Calculated properties

Ti4S6TeSe [Pm]
functional: PBE+D3(BJ)
atomic volume: 20.0 Å^3/atom

h-MgO [P6_3/mmc]
functional: GGA-PBE
lowest zone-center optical phonon frequency (negative if imaginary): 287.5 cm-1
mean electronic dielectric constant ε_∞: 2.977
expt.: MgO (NaCl type, Fm-3m): electronic permittivity 2.95 (infrared reflectivity oscillator fit)

W3GeSi5 [Fmm2]
functional: GGA-PBEsol
remark: doubtful: the average over energy may be far from the value at the Fermi level itself, and can even change the other way
density of states within about 0.2 eV of the Fermi energy: 0.097 states/eV per atom

MgZnO2 [R-3m]
functional: r²SCAN
bulk modulus B: 179 GPa

Hf2N2S [P63/mmc], -3% biaxial strain in the (0001) plane
functional: PET-OMat-S (machine-learned potential)
atomic volume: 13.7 Å^3/atom

AuGaBr4 [C2/m]
functional: LDA (VWN)
computed E_g: 1.45 eV

ordered Sn0.75Si0.25 [P3m1]
functional: GFN1-xTB (tight binding)
atomic volume: 30.7 Å^3/atom

TaVO5 [P21/m], -3% uniaxial strain along [100]
functional: GLLB-SC
remark: doubtful: the result may have an error that comes from the set-up or the analysis
electron effective mass: 3.06 m_0

ordered W0.5Mo0.5S2 [C2/m]
functional: PBE+D3(BJ)
reciprocal of the direction-averaged inverse hole effective mass: 0.686 m_0

CdZn2In2O6 [R3m], +1.6% biaxial strain in the (11-20) plane
functional: rSCAN
reciprocal of the direction-averaged inverse hole effective mass: 1.144 m_0

LaBi2O4Cl [P4/mmm], +0.75% shear strain between [110] and [001]
functional: GGA-PBEsol
electron effective mass: 0.27 m_0

SnHfSi2O8 [Imm2], +0.8% biaxial strain in the (001) plane
functional: PET-OMAD-S (machine-learned potential)
atomic volume: 10.2 Å^3/atom

SrCdSn2 [Amm2]
functional: PET-MAD-S 1.6 (machine-learned potential)
lowest zone-center optical phonon frequency (negative if imaginary): 16.60 cm-1

W4SeTe7 [Pm]
functional: PBE0@PBE
computed E_g: 1.76 eV

InGaO3 [R3c]
functional: GGA-PBE
atomic volume: 11.5 Å^3/atom
expt.: InGaO3 (P63/mmc): volume 11.42 Å³/atom (diffraction)

NbMo3SSe7 [P3m1]
functional: rev-vdW-DF2
density of states within about 0.4 eV of the Fermi energy: 0.214 states/eV per atom

wurtzite SiGe [P63mc]
functional: GGA-PBEsol
shear modulus (VRH average): 56.82 GPa
Young's modulus (Voigt–Reuss–Hill average): 138.2 GPa
stiffness matrix element C11: 166.5 GPa
stiffness matrix element C12: 45.40 GPa
stiffness matrix element C13: 28.95 GPa

BaFeCO2 [P4/mmm]
functional: GGA-PBE
atomic volume: 13.0 Å^3/atom

PbGe4Se3Te2 [R3m], +1.2% biaxial strain in the (0001) plane
functional: r²SCAN
reciprocal of the direction-averaged inverse hole effective mass: 0.300 m_0
elastic strain energy: 1.928 meV per atom
mean in-plane stress σ_∥ (positive = tensile): 0.993 GPa

zinc-blende GaSb [F-43m], +3% uniaxial strain along [110], other dimensions held
functional: GGA-PBE
remark: without LO-TO splitting
ω_max(Γ): 204 cm-1
expt.: unstrained GaSb (zinc blende, F-43m): highest zone-centre phonon 225.6 cm⁻¹ (Raman scattering)

ordered AlP0.5As0.5 [R3m]
functional: GGA-PBE
remark: doubtful: it includes the strain energy of another functional's geometry
relative energy E_rel (reference: Cc structure): 3.90 meV per atom

Co3NiSi4 [R3], at 4 GPa
functional: GGA-PBE
atomic volume: 10.8 Å^3/atom

HgZnSTe [R3m]
functional: Stillinger-Weber (force field)
bulk modulus B: 65 GPa

wurtzite GaP [P6_3mc], -2% biaxial strain in the (10-10) plane
functional: LDA
computed E_g: 1.03 eV
expt.: GaP (P63mc): band gap 2.19 eV (nanostructure, film, 10 K, photoluminescence excitation)